Simulation summary

1. MnCoP (No. 216): PBE net spin moment 0.00 μB per atom [measured: MnCoP (Pnma): saturation moment per atom = 1.01 μB (powder, magnetization)]
2. RbYbBr3 (P4/mbm): r²SCAN+rVV10 net spin moment 0.00 μB per atom
3. Cs2KInBr6 (No. 225): r²SCAN+rVV10 net spin moment 0.00 μB per atom
4. NbReB (Cmcm): r2SCAN net spin moment 0.00 μB per atom
5. RbHg2Br5 (No. 11): r²SCAN+rVV10 net spin moment 0.00 μB per atom
6. Ac2CuTcO6 (No. 2): r2SCAN net spin moment 0.00 μB per atom
7. ZrVF6 (Fm-3m): r²SCAN+U net spin moment 0.00 μB per atom
8. Tm2MgSe4 (No. 227): HSEsol (remark: 4f moments left out) net spin moment 0.00 μB per atom
9. Cs2PdC2 (No. 164): r2SCAN net spin moment 0.00 μB per atom
10. YScSeS (No. 160): PBE net spin moment 0.00 μB per atom
11. Sr2CuReO6 (I4/m): r²SCANh net spin moment 0.00 μB per atom
12. CaLa3Co3C3 (No. 38): r2SCAN net spin moment 0.00 μB per atom
13. SmMnCoSiC (No. 12): r2SCAN (remark: 4f moments left out) net spin moment 0.00 μB per atom
14. GdBiThO2 (No. 63): r2SCAN net spin moment 0.00 μB per atom
15. KCd2IO6 (No. 146): r2SCAN net spin moment 0.00 μB per atom
16. YNi2Sn (No. 194): r2SCAN net spin moment 0.00 μB per atom
17. Na4CoH6 (No. 229): r2SCAN net spin moment 0.00 μB per atom
18. Li6NI2Cl (I4/m): r2SCAN net spin moment 0.00 μB per atom
19. Cu2MnGaTe4 (No. 121): HSE06 net spin moment 0.50 μB per atom
20. CsAlTiS4 (No. 82): r²SCANh net spin moment 0.00 μB per atom
21. Ba2FeOsO6 (No. 12): r²SCAN+U net spin moment 0.00 μB per atom
22. molybdenum ferrite (No. 91): HSE06 net spin moment 0.00 μB per atom [measured: Fe2MoO4 (inverse spinel, Fd-3m): saturation moment per atom = 0.0257 μB (0 K)]
23. TlInBr2 (Pmma): r2SCAN net spin moment 0.00 μB per atom
24. sodium tetrathioantimonate (No. 36): PBE net spin moment 0.00 μB per atom
25. TlCuFe2Te4 (Fmm2): r²SCAN+rVV10 net spin moment 0.00 μB per atom
26. ScZr2Br2Cl5 (P1): r²SCAN+rVV10 net spin moment 0.00 μB per atom
27. B2 CaTl: PBE net spin moment 0.00 μB per atom
28. Ba5Mn2Te2F10 (No. 166): r2SCAN net spin moment 0.00 μB per atom
29. PdScO2 (No. 194): r2SCAN net spin moment 0.00 μB per atom
30. NbO(AsO4) (No. 85): r2SCAN net spin moment 0.00 μB per atom
31. UZr2TaN4 (No. 156): r2SCAN (remark: the magnetic order is undecided) net spin moment 0.00 μB per atom
32. TlPd2Se3 (P-3m1): r2SCAN net spin moment 0.00 μB per atom